First-principles data

[PBE+D3(BJ)+SOC] AuCu2Ag [P3m1] (remark: doubtful: it includes the strain energy of another functional's geometry): formation energy = 0.1 eV per atom
[r²SCAN] TlKTeCl6 [F-43m], SL with (m, n) = (1, 1): formation energy = -1.2 eV per atom
[LDA+SOC] Mo2TaTi [C2/m] (remark: doubtful: it includes the strain energy of another functional's geometry): formation energy = -0.1 eV per atom
[MACE-MPA-0 (machine-learned potential)] TlMgH3 [Pm-3m]: formation energy = 0.0 eV per atom
[BLYP+D3] wurtzite ZnSe [P63mc]: formation energy = -0.7 eV per atom [experiment: ZnSe (F-43m): formation enthalpy -38 kcal/mol (298 K)]
[GGA-PBEsol] PtNiCo2Si4 [Pmm2], SL with (m, n) = (1, 1): formation energy = -0.6 eV per atom
[GGA-PBEsol] AuNaO [Cmme] (remark: doubtful): formation energy = -0.7 eV per atom
[LDA] Zn2GeSe2S2 [Fmm2], SL with (m, n) = (3, 3): formation energy = -0.6 eV per atom
[PBE+D3(BJ)] Al3PAs2 [Imm2] (remark: doubtful: it includes the strain energy of another functional's geometry): formation energy = -0.5 eV per atom
[r²SCAN] PbCdCs2Br6 [P4/mmm], SL with (m, n) = (1, 1): formation energy = -1.6 eV per atom
[MACE-MPA-0 (machine-learned potential)] AuAgSn2 [Pmma]: formation energy = -0.1 eV per atom
[GGA-PBE] SnGePAs [Cm] (remark: doubtful: it includes the strain energy of another functional's geometry): formation energy = 0.0 eV per atom
[TPSS] TaNbTiCN2 [Pm], 1 + 1 superlattice (remark: doubtful: it includes the strain energy of another functional's geometry): formation energy = -0.9 eV per atom
[GGA-PBEsol] ordered Mg0.5Zn0.5Se [Pmc21], SL with (m, n) = (3, 3): formation energy = -0.9 eV per atom
[MACE-MPA-0 (machine-learned potential)] Ni2CuCoFe4 [P4/mmm], SL with (m, n) = (1, 1): formation energy = 0.0 eV per atom
[rSCAN] TaCsS3 [P63mc] (remark: doubtful: it includes the strain energy of another functional's geometry): formation energy = -1.4 eV per atom
[rSCAN] NiPdGeSi [Pmm2] (remark: doubtful: it includes the strain energy of another functional's geometry): formation energy = -0.3 eV per atom
[PET-MAD-S 1.6 (machine-learned potential)] kesterite-type copper zinc tin sulfide: formation energy = -0.6 eV per atom [experiment: formation enthalpy -0.6058 eV/atom]
[rev-vdW-DF2] HfSTe [P3m1]: formation energy = -1.4 eV per atom
[rev-vdW-DF2] GaIn3Te2SeS [P3m1], SL with (m, n) = (2, 2): formation energy = -0.4 eV per atom
[GGA-PBE] ordered Hf0.5Zr0.5O2 [Pc]: formation energy = -3.5 eV per atom
[PW91] TaVNb2As2P2 [Pmn21], 2 + 2 superlattice (remark: doubtful: it includes the strain energy of another functional's geometry): formation energy = -0.7 eV per atom
[GGA-PBEsol] In2Al2As2BiSb [Pmm2], SL with (m, n) = (1, 1): formation energy = -0.1 eV per atom
[LDA] CrMoN2 [P-3m1] (remark: doubtful: it includes the strain energy of another functional's geometry): formation energy = -0.8 eV per atom
[GGA-PBEsol] SnZrS3Te [P1], SL with (m, n) = (1, 1): formation energy = -0.6 eV per atom
[WC] ordered Al0.5Ga0.5Sb [P3m1] (remark: doubtful: it includes the strain energy of another functional's geometry): formation energy = -0.1 eV per atom
[optB88-vdW] ZrHfS2TeSe [P3m1], SL with (m, n) = (4, 4) (remark: doubtful: it includes the strain energy of another functional's geometry): formation energy = -1.5 eV per atom
[PET-OMat-S (machine-learned potential)] InTlCu2Se4 [I-4]: formation energy = -0.3 eV per atom
[LDA] SnZrS2TeSe [P3m1], SL with (m, n) = (2, 2): formation energy = -0.9 eV per atom
[r²SCAN] Ag3Li [I4/mmm]: formation energy = -0.1 eV per atom
[GGA-PBE] ZnCdMg2Se2S2 [C2/m], SL with (m, n) = (2, 2) (remark: doubtful: it includes the strain energy of another functional's geometry): formation energy = -0.9 eV per atom
[rev-vdW-DF2] GaSe, sheet: formation energy = -0.5 eV per atom